Computed values

At the r2SCAN+rVV10 level, TcBr3 [P-62m] shows a volume per atom of 27 Å³/atom. Measurements on TcBr3 (Pmmn) find a volume of 26.39 Å³/atom (149 K, diffraction).
At the r2SCAN+U level, Fe₃NiO₆ [P1, no. 1] shows a volume per atom of 10 Å³/atom.
According to PBE, Pt₃Ca₂O₈ [R3̄m, no. 166] has a calculated direct gap Eg^dir of 1.16 eV.
According to r2SCAN+U, VCrO₃ [R32, no. 155] has a largest local moment of 2.38 μB, a net magnetization of 0.00 T and a lowest energy among non-FM spin configurations, referenced to FM of -34.6 meV per magnetic atom.
At the r2SCAN+rVV10 level, sodium chromium disulfide (NaCrS₂) [P3̄m1, no. 164] shows a largest local moment of 2.79 μB, a net magnetization of 0.00 T and a lowest energy among non-FM spin configurations, referenced to FM of -0.6 meV per magnetic atom. When NaCrS2 (R-3m) is measured, the ordered moment is 2.48 μB (for Cr, powder neutron diffraction).
At the r2SCAN level, Ir₄GdSi [Cmmm, no. 65] shows a largest local moment of 7.02 μB, a net magnetization of 0.81 T, an absolute spin polarisation at the Fermi level of 5 % and a lowest energy among non-FM spin configurations, referenced to FM of 2 meV per magnetic atom.
According to HSE06, dittmarite-type KNiPO₄·H₂O has an Eg^HSE06 of 5.45 eV.
According to r2SCAN, Ac2MgO4 [I4/mmm] has a theoretical density of 7.99 g/cm^3 and a cohesion energy of 6.15 eV atom⁻¹.
At the r2SCAN level, SnMn₂Ba₂As₄ [Pm, no. 6] shows a theoretical density of 5.17 g/cm^3, a signed distance to the hull of all other phases (positive above) of 154 meV atom⁻¹, a cohesion energy of 3.55 eV atom⁻¹ and a N(EF) of 0.21 per eV per atom.
At the r2SCAN level, NaLiMoO4 [I-4] shows a theoretical density of 2.99 g/cm^3, a signed distance to the hull of all other phases (positive above) of 41 meV atom⁻¹ and a cohesion energy of 5.05 eV atom⁻¹.
According to r2SCAN+rVV10, VPa₂O₆ [P4₂/mnm, no. 136] has a volume per atom of 14 Å³/atom.
According to r2SCAN, thortveitite-type Mg2As2O7 [C2/m] has a theoretical density of 3.97 g/cm^3, a signed distance to the hull of all other phases (positive above) of -3 meV atom⁻¹ and a cohesion energy of 4.69 eV atom⁻¹. In the lab, Mg2As2O7 (C2/m) shows a density of 3.982 g/cm³ (thortveitite type, directly measured density).
According to r2SCANh, strontium zinc oxysulfide (SrZnOS) [P6₃mc, no. 186] has a calculated direct gap Eg^dir of 3.83 eV, a theoretical density of 4.36 g/cm^3 and a signed distance to the hull of all other phases (positive above) of 5 meV atom⁻¹.
At the PBE level, WZrO₅ [Cmcm, no. 63] shows a heat of formation of -2.7 eV atom⁻¹.
At the r2SCAN+rVV10 level, Sr2PdH4 [R3m] shows a volume per atom of 16 Å³/atom.
According to r2SCAN, PdLi [P6̄m2, no. 187] has a heat of formation of -0.4 eV atom⁻¹.